[r²SCAN+D3(BJ)] Ga2Al3O8 (C2/m), (100) facet, film thickness 9.0 Å: near-Fermi-level density of states (DOS, window half-width ≈ 0.2 eV) = 0.591 states/eV per atom
[r²SCAN+D3(BJ)] Zn3Al (I4/mmm), Ge substituting for Al, 1 in 8: substitution energy E_sub = 0.49 eV
[GGA-PBEsol] Ir3Ni, (100)-oriented slab, about 8 Å thick, with ruthenium in place of the outermost iridium: mean NN distance = 2.527 angstrom, thickness d from the bottommost to the topmost atom = 5.474 angstrom, nearest-neighbour distance from a substitution site to the rest of the slab = 2.532 angstrom
[TASK] δ-GaSe (P63mc), Cd substituting for Ga (site 2 of 4), 12.5% Cd: computed maximum gap around the Fermi energy = 1.563 eV, computed occupied-unoccupied gap = 0.000 eV; vs lab value: GaSe (P63mc): band gap = 2.3 eV (film, 3 layers, 77 K, scanning tunnelling spectroscopy)
[LDA] ordered GaTe0.5Se0.5 (P63mc), two-dimensional (2D) nanosheet, 2 layers thick: CBM effective mass = 0.14 m_e
[HSE12+SOC] BaSO4 (Pnma), (100) surface, 4.4 Å film: computed minimum direct energy gap = 7.059 eV
[r²SCAN+SOC] Au3In4Sn2 (P-3m1), neutral Sn vacancy, 36-atom cell, from the pure elements (remark: doubtful: it includes the strain energy of another functional's geometry): E_form = 0.57 eV
[GGA-PBEsol] ScAg8Zn2, (110)-oriented slab, approximately 8 Å thick, indexed in the ordered unit cell, with Cu on the outermost Ag sites: electron work function = 4.47 eV
[r²SCAN] HfTaAl4 (F-43m), Al_Hf^0, 48-atom cell, μ_i = μ_i(pure element): E_form = 1.79 eV
[PET-MAD-S 1.6 (machine-learned potential)] TiTa5Al2C4 (P-3m1): incompressibility = 150 GPa
[GGA-PBEsol] KGdS2 (R-3m): a-axis lattice constant = 4.041 angstrom, c lattice constant = 21.72 angstrom; vs lab value: a = 4.075, c = 21.89 Å (α-NaFeO2 type, X-ray diffraction)
[r²SCAN+rVV10] ordered ScTe0.5S0.5 (R3m), (11-20) facet, film thickness 7.5 Å: electron work function = 3.51 eV